DFT results

FePt4(100) in #87, slab thickness = 12.2 Å by r2SCAN meta-GGA => net magnetic moment μ 0.9 μB per atom
strontium orthovanadate in #166, tin substitutional on vanadium (Sn_V), 12.5% Sn-doped by HSE06 hybrid DFT (remark: doubtful: the cells may be in different spin or electronic states, so their differences needn't come from the stated change) => theoretical largest spacing between adjacent energy levels near the Fermi level 4.146 eV; vs observed: undoped Sr3V2O8 (R-3m): optical gap 3.75 eV (powder, diffuse reflectance edge)